DFT results

Ti3RuOs2 in P-3m1 by LDA -> density of states within about 0.4 eV of the Fermi level 0.246 states/eV per atom, shear modulus (Hill average) 133.9 GPa, Young's modulus (Hill average) 344.8 GPa, highest zone-centre vibration of the computed cell 304.9 cm⁻¹, energy of mixing from TiOs and TiRu in the Pm-3m structure -0.525 meV/atom, Poisson's ratio (Hill average) 0.288
α-lithium gallate by PBEsol -> shear modulus (Hill average) 82.22 GPa, Young's modulus (Hill average) 204.9 GPa, elastic constant C11 336.6 GPa, elastic constant C12 99.50 GPa, elastic constant C13 43.22 GPa
Al2RuTa in I4/mmm by PBEsol -> formation energy -0.18 eV per atom
BeSeTeZn in P3m1, -1% biaxial strain in the (0001) plane by mBJ -> calculated smallest direct gap 2.590 eV
InScN2 in P-4m2 by revPBE -> calculated band gap 1.27 eV
fcc aluminum, at 2.5 GPa by PET-OMAD-S (machine-learned potential) -> volume 15.7 Å³ per atom; vs experimental value: Al (Fm-3m) at ambient pressure: volume = 16.41 Å³/atom (diffraction)
delafossite copper aluminum oxide in R-3m, at 4 GPa by PET-OMAD-S (machine-learned potential) (remark: without LO-TO splitting) -> highest zone-center phonon 765 cm⁻¹; vs experimental value: CuAlO2 (rhombohedral delafossite, R-3m) at ambient pressure: highest zone-centre phonon = 767.2 cm⁻¹ (Raman spectroscopy)
Ca3NSb in Pm-3m, +1.6% uniaxial strain along [001] by PBEsol -> bulk modulus 60 GPa
zincblende beryllium selenide in F-43m by HSEsol -> calculated band gap 3.37 eV; vs experimental value: band gap = 4.3 eV (adamantine, 300 K)
Al2PSb in P-4m2, +2.4% uniaxial strain along [110] by PET-OMat-S+D3(BJ) (machine-learned potential) -> mean lattice thermal conductivity at 300 K 32.39 W/(m K), lattice thermal conductivity across the c axis at 300 K 35.57 W/(m K), lattice thermal conductivity along the c axis at 300 K 26.04 W/(m K), mean lattice thermal conductivity at 300 K with a single isotope of each element 33.10 W/(m K)
antifluorite sodium sulfide in Fm-3m, at 2 GPa by PET-MAD-S 1.6 (machine-learned potential) -> mean lattice thermal conductivity at 300 K 11.74 W/(m K), mean lattice thermal conductivity at 300 K with a single isotope of each element 11.79 W/(m K)
Ag3Br4Li in Pm-3m by r2SCAN+D3(BJ) -> hole mass (harmonic mean over directions) 0.619 m_e, energy of mixing from AgBr and LiBr in the Fm-3m structure 17.19 meV/atom